Computed values

Crystal & Space group & Case & Theory & Remark & Electron affinity χ [eV] & experiment \\
\hline
rhombohedral Zn2SeTe & R3m & (11-20) face, 4.1 Å film & PBE+D3 & - & 2.6 & - \\
rhombohedral In3Al2P4As & R3m & (11-20) face, 6.1 Å film & DFT (LDA) & - & 5.0 & - \\
3R-molybdenum disulphide & R3m & two-dimensional crystal, 4 layers & DFT (LDA) & doubtful & 4.3 & MoS2 (P63/mmc): electron affinity = 4 eV \\
rhombohedral silver tantalate & R-3c & (11-20) face, 8.2 Å film & DFT-PBEsol & - & 4.0 & - \\
orthorhombic GaAl2PAs2 & Imm2 & (010) face, 6.0 Å film & HSE06@PBE & - & 4.6 & - \\
HfTiO4 & I41md & (110) surface, 4.7 Å film & DFT-PBEsol & - & 4.0 & - \\
trigonal Cd3Zn3TeS2Se3 & P31m & (10-10) face, 18.9 Å film & DFT-r2SCAN & - & 4.0 & - \\
orthorhombic rubidium trisulfide & Cmc21 & (100) face, 3.7 Å film & PBE+D3(BJ) & - & 2.9 & - \\
Ga3AsSb2 & I-4m2 & (100) surface, 4.2 Å film & PBE+D3(BJ) & - & 3.9 & - \\
Ga2AsSb & - & (11-20)-oriented slab, about 8 Å thick ({110} on the underlying cubic axes), with N for the outermost As & DFT-PBEsol & - & 4.4 & - \\
InAlN2 & R3m & (11-20) surface, 8.3 Å film & DFT-PBEsol & - & 4.4 & - \\
zinc-blende SiGe & F-43m & (110) surface, 9.8 Å film, hydrogen-capped & DFT-HSE06 & - & 3.2 & - \\
matlockite PbFCl & - & (100) face, 8.1 Å film & PBE+SOC & - & 3.4 & - \\
diamond (carbon) & - & (111) face, 6.2 Å film, hydrogen-capped & DFT (LDA) & - & 1.1 & - \\
monoclinic Hf2S2SeTe & Pm & two-dimensional crystal, 2 layers & DFT-r2SCAN & - & 4.9 & - \\
tetragonal SrCaPBr & P4/mmm & (110) face, 12.3 Å film & DFT-PBEsol & - & 2.9 & - \\
GeSi5 & I-4m2 & (100) surface, 7.8 Å film, hydrogen-capped & BLYP & - & 3.1 & - \\
orthorhombic Pb3SeTe2 & Immm & (001) face, 13.4 Å film & DFT-PBEsol & - & 4.3 & - \\
orthorhombic InGaPAs & Pmn21 & (100) face, 4.1 Å film & DFT-PBE & - & 3.6 & - \\
tetragonal SnPbO2 & P4/nmm & two-dimensional crystal, 2 layers & HSE06@PBE & - & 3.4 & - \\
rhombohedral potassium metaantimonate & R-3 & (11-20) face, 5.4 Å film & DFT-PBE & - & 3.4 & - \\
α-cristobalite SiO2 & P41212 & (001) surface, 10.6 Å film & PW91 & - & 3.8 & SiO2 (amorphous): electron affinity = 0.9 eV (298 K) \\
Janus SnSSe & P3m1 & sheet, 4 layers & PBEsol+D3 & doubtful & 5.7 & - \\
beta-gallium(III) oxide & - & (100) face, 11.9 Å film & HSE06@PBE & - & 4.4 & electron affinity = 4 eV (single crystal, (100) face, photoemission spectroscopy) \\
zinc-blende indium phosphide & - & (110) face, 6.3 Å film & DFT-PBE & - & 4.5 & electron affinity = 4.4 eV ((110) face, derived from the photoelectric threshold) \\
monoclinic In2TeSe & Cm & two-dimensional crystal, 1 layer & r2SCAN+D3(BJ) & - & 4.1 & - \\
Al2GaAs3 & P3m1 & (11-20) surface, 4.0 Å film & DFT-PBEsol & - & 3.8 & - \\
rhombohedral CsNaF2 & R-3m & (11-20) face, 7.6 Å film & HSEsol & - & 0.9 & - \\
tetragonal Ca4P2O & I4/mmm & (100) face, 4.5 Å film & DFT-r2SCAN & - & 1.8 & - \\
3R-MoTe2 & R3m & sheet, 3 layers & r2SCAN+rVV10 & doubtful & 4.0 & MoTe2 (P63/mmc): electron affinity = 4.14 eV (film, 5.6 nm, UPS valence edge combined with the Tauc gap) \\
monoclinic W2S3Se & Cm & two-dimensional crystal, 2 layers & PBE+D3(BJ) & doubtful & 4.4 & - \\
monoclinic Cd2Hg3Se2Te3 & Cm & (010) face, 9.2 Å film & DFT-PBE & - & 4.4 & - \\